- Nb2CN [C2/m, no. 12]: r2SCAN volume 11.1 Å³/atom
- Sr2ZrTiO6 [Amm2, no. 38]: MACE-MPA-0+D3(BJ) (machine-learned potential) volume 13.3 Å³/atom
- BaPbHf2O6 [P4/mmm]: PBE volume 14.7 Å³/atom
- GeSi3 [R3m, no. 160]: MACE-MPA-0 (machine-learned potential) volume 21.1 Å³/atom
- BiRuAl2O6 [R3, no. 146]: PBEsol volume 10.5 Å³/atom
- Li6In5Ga [P3m1, no. 156]: PBE volume 19.6 Å³/atom
- WMo2 [Fmmm], -1% biaxial strain in the (100) plane: rev-vdW-DF2 volume 15.6 Å³/atom
- TiSn4S8Se2 [P3m1, no. 156]: PET-MAD-S 1.6+D3(BJ) (machine-learned potential) volume 22.8 Å³/atom
- NiIn4 [Ccce, no. 68]: PBE volume 23.5 Å³/atom
- MgSc2Ga2 [P4/mbm, no. 127], under biaxial strain of +0.5% in the (001) plane: r2SCAN volume 20.0 Å³/atom; vs experimental value: unstrained MgSc2Ga2 (P4/mbm): volume 20.07 Å³/atom (293 K, diffraction)
- hafnium disulfide [Fm-3m, no. 225]: LDA volume 18.9 Å³/atom
- CoCuSn2 [P-3m1, no. 164]: optB86b-vdW volume 17.7 Å³/atom
- ScY2Zn8In [Pmm2, no. 25]: vdW-DF-C09 volume 17.7 Å³/atom
- GeSi5C5Sn [Pm, no. 6], under biaxial strain of -1% in the (001) plane: PET-MAD-S 1.6 (machine-learned potential) volume 12.3 Å³/atom
- B2 cobalt aluminide, at 6 GPa: PBEsol volume 10.9 Å³/atom
- berlinite (aluminum phosphate) [P3121, no. 152], +3% [11-20] uniaxial strain: PBEsol volume 13.5 Å³/atom; vs experimental value: unstrained AlPO4 (P3221): volume 12.88 Å³/atom (298 K, diffraction)
- GeFCl [P4/nmm]: r2SCAN volume 17.2 Å³/atom
- indium gallium zinc oxide [Imma, no. 74]: PBE volume 12.0 Å³/atom
- Mn3VGeO7 [P63, no. 173]: PBE+U volume 12.3 Å³/atom
- Ti4Ir7Co [C2/m], at 2.5 GPa: PBEsol volume 14.9 Å³/atom
- rock-salt BaSe [Fm-3m], at 0.5 GPa: PET-OMat-S (machine-learned potential) volume 36.9 Å³/atom; vs experimental value: BaSe (Fm-3m) at ambient pressure: volume 35.94 Å³/atom (diffraction)
- naquite (iron monosilicide): PBE volume 11.0 Å³/atom
- scheelite-type potassium pertechnetate, at 12 GPa: PBE volume 13.7 Å³/atom; vs experimental value: KTcO4 (I41/a) at ambient pressure: volume 16.99 Å³/atom (diffraction)
- lonsdaleite (carbon) [P63/mmc, no. 194], under biaxial strain of +1.6% in the (0001) plane: r2SCAN volume 5.8 Å³/atom; vs experimental value: unstrained C (P63/mmc): volume 5.66 Å³/atom (diffraction)
- cubic perovskite calcium hafnate: SevenNet-l3i5 (machine-learned potential) volume 13.8 Å³/atom
- ZrTa2C3 [C2/c, no. 15]: MACE-MPA-0 (machine-learned potential) volume 11.7 Å³/atom
- Ag2Hg [P6/mmm, no. 191]: PBE volume 19.6 Å³/atom
- Li2CdSnSi2 [R3m, no. 160]: PBEsol volume 19.8 Å³/atom
- beta-silver orthovanadate, at 4 GPa: PBE volume 15.0 Å³/atom; vs experimental value: Ag3VO4 (C2/c) at ambient pressure: volume 14.58 Å³/atom (100 K, diffraction)
- VSiCSn [P3m1, no. 156]: rev-vdW-DF2 volume 17.8 Å³/atom
- hcp Tm [P63/mmc], -3% biaxial strain in the (0001) plane: CHGNet 0.3.0 (machine-learned potential) volume 29.3 Å³/atom; vs experimental value: unstrained Tm (P63/mmc): volume 30.10 Å³/atom (diffraction)
- lithium carbonate [P63/m, no. 176]: PBE volume 9.3 Å³/atom; vs experimental value: Li2CO3 (C2/c): volume 9.88 Å³/atom (diffraction)